Calculations on Zn3Hg3Se2S4 in Cm with r²SCAN yield a cell volume per atom of 23.7 Å³ per atom. With PBEsol, we obtain for YSc3Al4Ge4 in Cm a cell volume per atom of 18.2 Å³ per atom. Calculations on La2H2Te2SeS in Pm with rev-vdW-DF2 yield a cell volume per atom of 26.9 Å³ per atom. Calculations on Ag2Ni2AsP in P4mm with r²SCAN yield a cell volume per atom of 15.0 Å³ per atom. Calculations on Ba2N2H in C2/c (-1% biaxial strain parallel to (001)) with PBEsol yield a cell volume per atom of 19.6 Å³ per atom. Calculations on TaMo2 in P4/mmm with EAM (force field) yield a cell volume per atom of 16.3 Å³ per atom. Calculations on GeSi in Iba2 with PET-OMAD-S (machine-learned potential) yield a cell volume per atom of 19.3 Å³ per atom. Calculations on L12 Ni3Co in Pm-3m with MACE-MPA-0 (machine-learned potential) yield a cell volume per atom of 11.0 Å³ per atom. Calculations on NiB in Cmcm ([010] axis strained uniaxially by -3%) with AM05 yield a cell volume per atom of 7.7 Å³ per atom. When unstrained NiB (Cmcm) is measured, the volume is 8.02 Å³/atom (diffraction). With HSE06, we obtain for Ca2Ga3Zn in Cm a cell volume per atom of 21.3 Å³ per atom. Calculations on V3Ta2NbC6 in P-3m1 with PBEsol yield a cell volume per atom of 9.9 Å³ per atom. Calculations on NiPt5Fe2 in I4/mmm (-3.6% biaxial strain parallel to (001)) with HISS yield a cell volume per atom of 14.0 Å³ per atom.